DFT results

- AgGaNBr in R3m, no. 160, (11-20) face, 6.7 Å slab: hybrid DFT (HSE06) ionization energy 6.4 eV
- ordered In0.5GaAl0.5O3 in R3, no. 146, Hg_Al defect, 1 out of 4: MACE-MPA-0 (machine-learned potential) substitutional energy 7.9 eV
- orthorhombic PtSi in Pnma, no. 62, (010) face, 7.3 Å slab: DFT-PBE E_vac − EF 4.9 eV [experimental value: PtSi (Pnma): work function 5.4 eV (approximate mid-value of reported values)]
- Cu4Mn2SiGeS8 in Pm: DFT (LDA) electron effective mass m* 1.36 m0
- ordered NiGe0.5Si0.5 in P21/m, no. 11, (010) face, 8.5 Å slab: DFT-PBEsol E_vac − EF 4.8 eV
- K2PtH4 in I4/mmm, no. 139: DFT-PBEsol atomic volume 18 Å^3/atom
- FeCu in P4/mmm, no. 123: DFT-PBEsol magnetic moment per atom 1.3 μ_B/atom [experimental value: FeCu (alloy, Fm-3m): saturation moment per atom 1.162 μB (0 K, saturation magnetization)]
- L12 AgPt3 in Pm-3m, no. 221, Mn_Ag defect, 1 out of 8: DFT-PBE unit-cell edge length a 3.988 angstrom, ⟨dNN⟩ (dopant site, 12-fold coordination) 2.781 angstrom, change in average atomic volume -0.612 %
- Cs4I3Br in Im-3m: AM05 bulk elastic modulus 12 GPa
- ordered In0.5Sc0.5N in Pna21, no. 33, (010) face, 3.5 Å slab: RPBE electron affinity (EA) 2.1 eV
- rock-salt PbTe, (001) face, 9.6 Å slab: MACE-MPA-0 (machine-learned potential) surface energy γ 0.2 J/m^2
- NiCu2 in Immm, no. 71, (001) face, 11.2 Å slab: WC surface energy γ 2.4 J/m^2